Computed values

| crystal | space group | system | functional | result | experimental value |
|---|---|---|---|---|---|
| Sn₄AgAuPd₂ | P-3m1, #164 | neutral C interstitial (Cᵢ), 32-atom cell | rev-vdW-DF2 | near-Fermi-level density of states (DOS, window half-width ≈ 0.4 eV) 0.388 states/eV per atom | - |
| Rb5AgSb2 | R-3m | neutral Rb-on-Ag antisite, 32-atom cell, from the pure elements | MACE-MPA-0 (machine-learned potential) | defect formation enthalpy ΔHf 1.47 eV | - |
| AuNb₃ | P4/mmm, #123 | - | r²SCAN | atomic volume 17.8 Å³/atom | AuNb3 (Pm-3n): volume 17.73 Å³/atom (diffraction) |
| La4Sn3 | I-43d | Sb substituting for Sn, 1 in 12 | HISS | near-Fermi-level density of states (DOS, window half-width ≈ 0.4 eV) 0.521 states/eV per atom | - |